Q: What does PBEsol give for RhPd3 (space group C2/m)?
A: The average volume per atom is 14.3 Å³/atom.

Task: estimate the HSEsol+SOC result for Y₄CoPtPd (space group P2/m, No. 10).
Answer: average volume per atom 22.0 Å³/atom

Q: What does HSE06 give for ScHfPt₄Si₂ (space group Amm2, No. 38)?
A: The average volume per atom is 15.8 Å³/atom.

Q: What does PBEsol give for BaMgZnGa₂ (space group F222, No. 22)?
A: The average volume per atom is 23.0 Å³/atom.

Q: What does PBEsol give for HfZrTi₄Mo₂C₆ (space group Pm, No. 6)?
A: The average volume per atom is 11.9 Å³/atom.

Q: What does r2SCAN give for MgZr₄N₅ (space group Immm, No. 71) (+1.5% biaxial strain in the (001) plane)?
A: The average volume per atom is 12.0 Å³/atom.

Q: What does PET-OMAD-S (machine-learned potential) give for In₃Ga₄BSb₈ (space group P3m1, No. 156)?
A: The average volume per atom is 29.3 Å³/atom.

Q: What does r2SCAN give for LaV₂ (space group P6/mmm, No. 191) (remark: not the ground state; doubtful)?
A: The average volume per atom is 20.8 Å³/atom.

Q: What does HSE06 give for MgHgTe₂ (space group Pmn2₁, No. 31)?
A: The average volume per atom is 34.5 Å³/atom.

Task: estimate the PET-MAD-S 1.6 (machine-learned potential) result for YAg₂Al₂ (space group I4/mmm, No. 139).
Answer: average volume per atom 19.9 Å³/atom

Task: estimate the SevenNet-0 (machine-learned potential) result for Hf₂CAs (space group P6₃/mmc, No. 194).
Answer: average volume per atom 15.9 Å³/atom

Task: estimate the r2SCAN result for Sr2Ni2GeSi (space group P4mm).
Answer: average volume per atom 24.0 Å³/atom

Task: estimate the SCAN+rVV10 result for Ta₂W₃Mo₂ (space group R-3m, No. 166).
Answer: average volume per atom 16.0 Å³/atom

Q: What does PBEsol give for Cd₆SnSSe₆ (space group R3m, No. 160)?
A: The average volume per atom is 22.4 Å³/atom.

Q: What does PBEsol give for Li3SO4F (space group P-43m)?
A: The average volume per atom is 10.1 Å³/atom.

Q: What does PET-OMat-S (machine-learned potential) give for Rb₂GeBr₂I₂ (space group I4/mmm, No. 139) (-2% biaxial strain in the (001) plane)?
A: The average volume per atom is 40.2 Å³/atom.

Task: estimate the MS-PBEl result for ytterbium dichloride (space group Pnnm, No. 58).
Answer: average volume per atom 28.3 Å³/atom
In experiments on YbCl2 (Pbca), the volume is 25.61 Å³/atom (diffraction).

Q: What does r2SCAN give for CoPt₂Ni₅ (space group I4/mmm, No. 139) (+0.75% uniaxial strain along [001])?
A: The average volume per atom is 12.0 Å³/atom.

Task: estimate the r2SCAN result for La₂CoFeSi₄ (space group Amm2, No. 38).
Answer: average volume per atom 17.9 Å³/atom

Task: estimate the MACE-MPA-0 (machine-learned potential) result for Y8InSb3Te4 (space group R-3m).
Answer: average volume per atom 30.0 Å³/atom

Task: estimate the r2SCAN result for Zr₂SeS (space group P-3m1, No. 164).
Answer: average volume per atom 18.8 Å³/atom

Q: What does SCAN+rVV10 give for ScPt₆Ga (space group P4/mmm, No. 123)?
A: The average volume per atom is 14.7 Å³/atom.

Q: What does PET-MAD-S 1.6 (machine-learned potential) give for Ba₄Sn₂SO₇ (space group C2/m, No. 12)?
A: The average volume per atom is 18.3 Å³/atom.

Q: What does EAM (force field) give for Au₈Ag (space group I4/mmm, No. 139) (-0.5% uniaxial strain along [110])?
A: The average volume per atom is 17.2 Å³/atom.

Q: What does PBEsol give for Y7LuC3N (space group R3m)?
A: The average volume per atom is 21.4 Å³/atom.

Task: estimate the rVV10 result for C₆H₇NO₃ (space group P2₁/m, No. 11).
Answer: average volume per atom 9.0 Å³/atom
Measurements on it find a volume of 9.54 Å³/atom (200 K, diffraction).

Task: estimate the r2SCAN result for AgNi₂IO₆ (space group R3, No. 146) (-1% biaxial strain in the (0001) plane) (remark: not the ground state).
Answer: average volume per atom 11.4 Å³/atom

Q: What does r2SCAN give for Sc2Cu6Ge (space group C2/m)?
A: The average volume per atom is 14.3 Å³/atom.

Task: estimate the PET-OMat-S (machine-learned potential) result for Pt2AgAuGa4 (space group Pm) (-1% biaxial strain in the (010) plane).
Answer: average volume per atom 17.3 Å³/atom

Q: What does PBEsol give for Y2In4O9 (space group Cm)?
A: The average volume per atom is 12.7 Å³/atom.

Q: What does PBEsol give for KRbMnF5 (space group Pmmm)?
A: The average volume per atom is 17.8 Å³/atom.

Task: estimate the PET-OMat-S (machine-learned potential) result for Pb₄STe₃ (space group P4/mmm, No. 123).
Answer: average volume per atom 33.5 Å³/atom